Simulation summary

DFT (PBE) run on IrRu (P-6m2) finished: volume per atom = 14 A^3/atom
DFT (r2SCAN) run on Cd₄Se₅Zn (I-4m2) finished: volume per atom = 28 A^3/atom
DFT (PBE) run on CHfNNb (R3m), -1% uniaxial strain along [0001] finished: volume per atom = 12 A^3/atom
DFT (LDA) run on As₂B₃InN₂ (R3m), at 4 GPa finished: volume per atom = 12 A^3/atom
PET-OMat-S (machine-learned potential) run on Ag₂GdSi₂ (I4/mmm) finished: volume per atom = 19 A^3/atom
r²SCAN+D3(BJ) run on Hf2ZrS6 (P-3m1) finished: volume per atom = 22 A^3/atom
Stillinger-Weber (force field) run on CdS₆Zn₅ (R3m), +1% uniaxial strain along [0001] finished: volume per atom = 21 A^3/atom
DFT (r2SCAN) run on GeSn (P6₃mc), -1.6% uniaxial strain along [11-20] finished: volume per atom = 28 A^3/atom
DFT (LDA) run on 3C-SiC (F-43m), -1% biaxial strain in the (111) plane finished: volume per atom = 10 A^3/atom; vs experiment: unstrained SiC (F-43m): volume = 10.35 Å³/atom (diffraction)
DFT (r2SCAN) run on cotunnite (Cl₂Pb), +0.8% uniaxial strain along [100] finished: volume per atom = 27 A^3/atom; vs experiment: unstrained Cl2Pb (Pnma): volume = 25.91 Å³/atom (diffraction)
DFT (LDA) run on PbPt₃S₄ (Pmmm) finished: volume per atom = 20 A^3/atom
PET-OMat-S (machine-learned potential) run on NiPtRu₂ (P3m1) finished: volume per atom = 14 A^3/atom
DFT (r2SCAN) run on N₂TiZr (Cmmm), +1% biaxial strain in the (010) plane finished: volume per atom = 11 A^3/atom
DFT (r2SCAN) run on CsCl-type FeRh finished: volume per atom = 13 A^3/atom; vs experiment: volume = 13.41 Å³/atom (diffraction)
DFT (r2SCAN) run on Se₃TeZn₄ (P-43m) finished: volume per atom = 24 A^3/atom
DFT (PBEsol) run on GeIn₂O₇Si (Cm), +1% uniaxial strain along [010] finished: volume per atom = 13 A^3/atom